DFT results

Q: What does SevenNet-0 (machine-learned potential) give for A15 V3Pt in Pm-3n?
A: The volume is 14.0 Å^3/atom.
As measured, it has a volume of 13.95 Å³/atom (diffraction).